r²SCAN+rVV10 gives MoTe2 (molybdenum(IV) telluride) [P-6m2] a cell volume per atom of 26.5 Å³/atom. Experimentally, MoTe2 (P63/mmc) has a volume of 24.96 Å³/atom (diffraction). hybrid DFT (HSE06) predicts that the potassium silver zirconium selenide KAg3ZrSe4 [P-43m] has a cell volume per atom of 30.8 Å³/atom. DFT (PBEsol) predicts that the barium zinc oxide Ba3Zn2O5 [Immm] has a calculated smallest direct gap of 0.256 eV. DFT (PBEsol) predicts that LuPdCuSn intermetallic [F-43m] (with the lattice vectors of ScPdCuSn) has a min. optical phonon freq. at Γ (imag. as negative) of 116.5 1/cm. hybrid DFT (HSE06) predicts that the magnesium zirconium nitride MgZr2N [C2/m] (remark: doubtful) has a calculated E_gap of 0.00 eV. SevenNet-l3i5 (machine-learned potential) predicts that Ca4AsPF2 [Pmm2] has an E_f of -2.17 eV/atom. optPBE-vdW predicts that the calcium nickel tin oxide CaNi2Sn2O7 [I4/mmm] (remark: not the ground state) has an E_f of -1.59 eV/atom. DFT (PBEsol) gives CdAg2ZrS4 [I-4] a CBM effective mass of 0.62 mₑ. HSE12 predicts that BaPtZn [P63/mmc] (remark: doubtful) has a mean density of states in a window of roughly ±0.2 eV centred on EF of 0.326 states/eV per atom. DFT (r2SCAN) gives the rubidium cadmium yttrium fluoride RbCdYF6 [P312] a min. optical phonon freq. at Γ (imag. as negative) of 62.91 1/cm, an average ε∞ of 1.971, a static refractive index n(0) averaged over directions of 1.404 and a birefringence (ne − no) of -0.059. PET-OMat-S (machine-learned potential) gives MnCo [Cmmm] (remark: not the ground state; without LO-TO splitting) a highest-frequency Γ mode without LO–TO splitting of 240 1/cm. DFT (r2SCAN) gives the mercury zinc telluride HgZnTe2 [P-4m2] (ε_biax = -3% in the (001) plane) a direction-averaged lattice contribution to the thermal conductivity at 300 K of 1.761 W/m-K, an in-plane (⊥ c) lattice thermal conductivity at 300 K of 1.938 W/m-K, a c-axis lattice thermal conductivity at 300 K of 1.406 W/m-K and an average κL at 300 K (isotopically pure) of 1.776 W/m-K. r²SCAN-L gives ScMn5 intermetallic [F-43m] (remark: not the ground state) a mean density of states in a window of roughly ±0.2 eV centred on EF of 1.282 states/eV per atom, a spin polarization near the Fermi level of -60.48 % and a maximum site-projected spin moment of 4.006 μ_B. hybrid DFT (HSE06) predicts that ZrNi4Sn intermetallic [F-43m] has a cell volume per atom of 13.4 Å³/atom. DFT (r2SCAN) predicts that CaAg3Ga intermetallic [I4mm] has a cell volume per atom of 21.0 Å³/atom. DFT (r2SCAN) predicts that Ru7Rh [P-6m2] has an electrical resistivity at 300 K of 8.5 μΩ-cm.